AmOI (P4/nmm): calculated and measured properties

Volume. Calculations give 24.66 Å³/atom with r²SCAN+rVV10. Measurements give 24.68 Å³/atom (diffraction).